Calculated properties

As measured, unstrained SiO2 (C2221) has a volume of 15.08 Å³/atom (diffraction).
Q: What does rigid-ion Morse (force field) give for orthorhombic tridymite (silicon dioxide) (space group C2221) (-4.5% axial strain in the [010] direction) (remark: doubtful: it relaxed to a cell whose proportions differ from the given one's by over 8%)?
A: The volume is 14.4 Å³ per atom.

Q: What does rigid-ion Morse (force field) give for zirconium titanate (ZrTiO4) (space group I-4m2) (-1.5% axial strain in the [001] direction)?
A: The energy relative to the unstrained cell is 1.758 meV/atom and the uniaxial stress, positive in tension is -2.925 GPa.

Q: What does PBE give for Ga2Pb2Te5 (space group Cm)?
A: The volume is 35.7 Å³ per atom.

Task: estimate the PBEsol result for InB3N2As2 (space group R3m) (P = 4 GPa).
Answer: volume 12.0 Å³ per atom

Task: estimate the SevenNet-0+D3(BJ) (machine-learned potential) result for sodium lanthanum oxide (NaLaO2) (space group R-3m) (remark: without LO-TO splitting).
Answer: top optical phonon 416 cm⁻¹

Task: estimate the PBE result for Zn2GaAl3O8 (space group R-3m).
Answer: theoretical smallest direct gap 3.754 eV

Task: estimate the GW (G0W0@PBE) result for MgGa2SiO6 (space group P-6m2).
Answer: theoretical smallest direct gap 2.116 eV

Q: What does PBE give for HfTi2Mo3N6 (space group P3m1) (remark: doubtful: it includes the strain energy of another functional's geometry)?
A: The energy of formation is -0.88 eV per atom.

Task: estimate the HSE06 result for RuTiO4 (space group Cmmm).
Answer: theoretical band gap 0.00 eV

Task: estimate the PBE+U result for Al10Cu2Gd (space group Cmcm).
Answer: net moment 0.56 μB per atom

Q: What does PET-OMat-S (machine-learned potential) give for W2TiHfSi4 (space group Pm)?
A: The energy of formation is -0.39 eV per atom.

Q: What does optB86b-vdW give for GeScSb3S7 (space group P3m1)?
A: The theoretical band gap is 0.70 eV.